Cs2ZnSiTe4 (space group C222) was studied in r2SCAN, where its calculated bandgap equals 0.8 eV.
Within r2SCAN, the copper gold sulfide CuAu₃S₂ (space group C2/m) is found to have a calculated bandgap of 0.2 eV.
Within HSE06, the lead mercury fluoride PbHgF₃ (space group Cmce) is found to have a calculated bandgap of 3.1 eV.
Within HSE06, Tl2HgF6 (space group F-43m) is found to have a calculated bandgap of 2.9 eV.
the lithium copper oxide Li₃CuO₃ (space group P4₂/mnm) was studied in DD-r²SCANH with spin-orbit coupling, where its calculated bandgap equals 3.6 eV. Experiment gives Li3CuO3 (phase not stated) a band gap of 0.88 eV (298 K, n-type).
Within PBEsol, Co₅B₂P (space group I4/mcm) is found to have a calculated bandgap of 0.0 eV.
As₂O₃ (space group C2) was studied in HSE06, where its calculated bandgap equals 4.5 eV. When As2O3 (phase not stated) is measured, the band gap is 4.0 eV.
Within r²SCAN+U, the strontium iron oxide Sr₄Fe₄O₁₁ (space group P4/mmm) is found to have a calculated bandgap of 0.8 eV.
Within r²SCAN+U, MoAgO₂F₄ (space group P1) is found to have a calculated bandgap of 0.9 eV.
the lithium iron tungsten oxide Li₂Fe₂WO₈ (space group P1) was studied in r²SCAN+U, where its calculated bandgap equals 1.2 eV.
V₂CsOSe₂ (space group P4/mmm) was studied in r²SCAN+rVV10, where its calculated bandgap equals 0.0 eV.
Within HSE06, cubic MoLiCsO₄ is found to have a calculated bandgap of 6.0 eV. In experiments on MoLiCsO4 (F-43m), the optical gap is 4.2 eV (single crystal, optical absorption edge).
Within r²SCANh, BiAsO4 (space group I41/a) is found to have a calculated bandgap of 4.4 eV.
Within r²SCAN+U+rVV10, RbMnBr3 (space group P63/mmc) is found to have a calculated bandgap of 4.0 eV.
Within PBE, the chromium manganese boride Cr₅MnB₄ (space group P4/m) (no spin) is found to have a calculated bandgap of 0.0 eV.
Within r²SCAN+U, the lithium chromium oxide Li₂CrO₃ (space group C2/m) is found to have a calculated bandgap of 0.9 eV.